DFT results

| compound | space group | system | experiment | method | remark | result |
|---|---|---|---|---|---|---|
| YCuZn | C2/m | - | - | DFT-PBEsol | - | V/N 18.0 Å³ per atom |
| tetragonal Cl$_{5}$Cs$_{4}$Tl | I4 | +2.4% uniaxial deformation along [100] | - | DFT-HSE06 | - | calculated minimum direct band gap 5.275 eV |
| chalcopyrite AgInSe$_{2}$ | I$\bar{4}$2d | under biaxial strain of +1.5% in the (110) plane | unstrained AgInSe2 (I-42d): highest zone-centre phonon = 219 cm⁻¹ (single crystal, polarised far-infrared reflectivity at room temperature) | DFT-PBEsol | without LO-TO splitting | highest phonon wavenumber at q = 0 (without LO–TO splitting) 199 cm^-1 |
| rhombohedral Be$_{5}$SSe$_{4}$ | R3m | - | - | DFT-HSE06 | - | calculated minimum direct band gap 4.776 eV; hole effective mass (harmonic mean over directions) 0.395 m₀ |
| rhombohedral Mo$_{6}$Ti | R$\bar{3}$m | - | - | DFT-r2SCAN | - | D$_{calc}$ 9.477 g cm⁻³; avg. NN distance r$_{NN}$ 2.692 angstrom; cell length a 4.449 angstrom; c lattice constant 19.12 angstrom; average of the 8 shortest interatomic distances from the Ti site 2.741 angstrom |
| Ga2Al2P3As | Pmm2 | - | - | DFT-r2SCAN | - | V/N 21.0 Å³ per atom |
| MgSbO3 | R-3 | - | - | SevenNet-0 (machine-learned potential) | without LO-TO splitting | highest phonon wavenumber at q = 0 (without LO–TO splitting) 614 cm^-1 |
| Na2CaGeCl6 | R3 | at 1 GPa | - | DFT-HSE06 | - | calculated band gap E$_{g}$ 5.06 eV |
| tetragonal Au$_{5}$Cu | P4/mmm | - | - | DFT-PBEsol | - | heat of formation -0.03 eV per atom |
| trigonal CdO$_{2}$Sr | P3$_{1}$21 | - | - | DFT-PBEsol | - | compression modulus 83 GPa |
| NTi$_{2}$Zn MAX phase | - | under biaxial strain of +1% in the (0001) plane | - | AM05 | - | density of states within about 0.2 eV of the Fermi energy 0.501 states/eV per atom; energy relative to the unstrained structure 2.279 meV/atom; average in-plane stress (tensile positive) 3.256 GPa |
| monoclinic In$_{3}$Sb$_{2}$Te$_{6}$Y | Cm | - | - | DFT-HSE06 | - | V/N 34.3 Å³ per atom |
| hexagonal OZr | - | +5.4% [0001]/[1$\bar{1}$00] shear strain | - | HSE03 | without LO-TO splitting | highest phonon wavenumber at q = 0 (without LO–TO splitting) 548 cm^-1 |
| antiperovskite CuNNi$_{3}$ | - | - | - | DFT-PBEsol | - | lowest optical-branch frequency at the BZ center (negative for an imaginary mode) 165.0 cm^-1 |
| MgZn2O3 | Imm2 | - | - | optB86b-vdW | - | V/N 12.0 Å³ per atom |
| LaAgTe2 | P-421m | - | - | DFT-PBEsol | - | highest Gamma-point phonon wavenumber of the calculated cell 161.5 cm^-1 |